Calculated properties

When BCl12Sc7 in No. 146 is calculated with r²SCAN, the incompressibility is 33 GPa.
We ran r²SCAN on Fe4Ni7Rh in No. 2 and found that its incompressibility is 200 GPa.
When Ta2RuRh in I4/mmm is calculated with r²SCAN, the incompressibility is 261 GPa.
When AsCuMnS4 in No. 74 is calculated with r²SCAN, the incompressibility is 81 GPa.
We ran r²SCAN on AlF6Pd in No. 2 and found that its incompressibility is 48 GPa.
We ran r²SCAN on CuFeRh2 in No. 123 and found that its incompressibility is 210 GPa.
When SrYAgSe3 in Cmcm is calculated with r2SCAN+rVV10, the incompressibility is 52 GPa.
When C2H8Cl2CoN4S2 in No. 9 is calculated with r2SCAN+rVV10, the incompressibility is 16 GPa.
When Nb2RhV in No. 40 is calculated with r²SCAN, the incompressibility is 216 GPa.
When LaNaO12P4 in No. 14 is calculated with r²SCAN, the incompressibility is 47 GPa.
We ran r²SCAN on SrMg4Ir2 in P42/mnm and found that its incompressibility is 69 GPa.
We ran r²SCAN on CaIrZn11 in No. 12 and found that its incompressibility is 95 GPa.
We ran r²SCAN on H2Ni2Th in No. 191 and found that its incompressibility is 141 GPa.
When Bi2Fe in No. 140 is calculated with r²SCAN, the incompressibility is 67 GPa.
When ZrRh2Cu in P4/mmm is calculated with r²SCAN, the incompressibility is 200 GPa.
We ran r²SCAN on Ca2Ir2Sb in C2/c and found that its incompressibility is 91 GPa.
We ran r²SCAN on Ti(CO3)2 in P21/c and found that its incompressibility is 37 GPa.
When Ba2SnSbO6 in Fm-3m is calculated with r²SCAN, the incompressibility is 147 GPa.
When Ir2O6Y in No. 162 is calculated with r²SCAN, the incompressibility is 165 GPa.
When Al11Cr4 in No. 2 is calculated with r²SCAN, the incompressibility is 99 GPa.
When NbS6Ta3 in No. 182 is calculated with r²SCAN, the incompressibility is 109 GPa.
We ran r2SCAN+rVV10 on C12H28N4O2P2 in P-1 and found that its incompressibility is 11 GPa.
When Mg3Ni2Sn2 in No. 166 is calculated with r²SCAN, the incompressibility is 77 GPa.
When Ru3V2Zn in No. 123 is calculated with r²SCAN, the incompressibility is 240 GPa.
We ran r²SCAN on LaMg6In4 in P-6m2 and found that its incompressibility is 47 GPa.
We ran r²SCAN on FeH5Zr2 in No. 130 and found that its incompressibility is 138 GPa.
We ran r²SCAN on BNi2 in No. 70 and found that its incompressibility is 278 GPa. Experimentally, BNi2 (I4/mcm) has a bulk modulus of 236.8 GPa (powder, high-pressure X-ray diffraction).
We ran r²SCAN on MoNb2Ta in No. 123 and found that its incompressibility is 204 GPa.
When AlAu2Ga2 in No. 194 is calculated with r²SCAN, the incompressibility is 105 GPa.
We ran r2SCAN+rVV10 on SSeSn3Te in No. 11 and found that its incompressibility is 29 GPa.
When YRh2B2C in I4/mmm is calculated with r²SCAN, the incompressibility is 214 GPa.
When Ga4LaSr in No. 191 is calculated with r²SCAN, the incompressibility is 58 GPa.